crystal	symmetry	system	functional	remark	result	experimental value
famatinite-type In3GaAs4	-	-	HSE06	-	calculated smallest direct gap 0.535 eV	In0.75Ga0.25As (alloy, F-43m): band gap = 0.57 eV (12 K, band-to-band photoluminescence peak)
Pt2 Rh1 Sc1	P4/mmm, no. 123	+1% axial strain in the [100] direction	r²SCAN	-	V/N 15.4 Å^3/atom	-
Al2 Sb2 Sr1	R-3m, no. 166	-	PET-OMat-S (machine-learned potential)	-	lowest zone-centre optic mode frequency (negative when imaginary) 65.59 cm-1	-
Mo2 V5	R-3m, no. 166	-	r²SCAN	-	V/N 13.9 Å^3/atom	-
Br1 Ca2 Cu1 O2	R-3m, no. 166	same cell size and shape as Ca2CuO2Cl	M06	-	calculated smallest direct gap 5.209 eV	-
SrCaOTe	P63mc	-	PBEsol	-	θ_D from elastic constants 232.9 K	-
P2 Sc1 Zr1	P4/mmm, no. 123	-	HSE06	-	electronic density of states near the Fermi level (within about 0.2 eV) 0.275 states/eV per atom; average v_F 8.610 10⁵ m/s; VRH shear modulus G 83.67 GPa; modulus of elasticity (Hill average) 206.0 GPa; elastic stiffness coefficient c11 227.9 GPa; elastic stiffness coefficient c12 113.1 GPa	-
Al1 Au6 Pd1	I4/mmm, no. 139	same cell size and shape as MgPdAu6	LDA	-	electronic density of states near the Fermi level (within about 0.2 eV) 0.303 states/eV per atom	-
tellurium(VI) oxide	P6322, no. 182	-	PBEsol on HSE06 bands+SOC	-	spherically averaged electron mobility μ_n (300 K) 345.9 cm2/V·s; basal-plane electron mobility at room temperature 355.1 cm2/V·s; c-axis electron mobility at room temperature 327.3 cm2/V·s	-
Li1 Sc1 Se4 Zn2	I-42m, no. 121	P = 1.5 GPa	PBEsol0	-	V/N 23.1 Å^3/atom	-
Ag2 Ga1 Lu1 Se4	I-4, no. 82	-	PBE0	-	compression modulus 50 GPa	-
Al6 Cu1 Pt1	P4/mmm, no. 123	-	HSE06	doubtful: it includes the strain energy of another functional's geometry	ΔE_f -0.29 eV atom⁻¹	-
Ga1 Hf2 Mn3	R-3m, no. 166	-	mBEEF	-	electronic density of states near the Fermi level (within about 0.2 eV) 0.816 states/eV per atom	-
Pb2 S1 Se1	I41/amd, no. 141	P = 2 GPa	DSH	-	calculated bandgap energy 0.41 eV	PbS0.5Se0.5 (alloy, Fm-3m) at ambient pressure: band gap = 0.33 eV (300 K)
Ba6MgZnO8	R32	-	r²SCAN	-	average electron effective mass 0.61 m₀	-
Ni1 V1	Pm-3m, no. 221	same cell size and shape as MoV	HSEsol	-	electronic density of states near the Fermi level (within about 0.2 eV) 0.487 states/eV per atom; spin polarization ratio near the Fermi energy 98.49 %; maximum atom-resolved spin moment 1.847 Bohr magnetons	-